C9H5F3MoO3 in #1 by r²SCAN+D3(BJ)-ATM -> average volume per atom 11.8 Å^3/atom; vs experimental value: volume = 12.06 Å³/atom (123 K, diffraction)
SnCoMnHf in #216 by PBEsol (remark: without LO-TO splitting) -> ω_max(Γ) 249 cm-1
Sn4InPd2Au in #164 by HSE06 -> mean density of states in a window of roughly ±0.2 eV centred on E_F 0.352 states/eV per atom
In6N5As in #157, uniaxial [11-20] strain of -0.8% by BEEF-vdW -> average volume per atom 18.0 Å^3/atom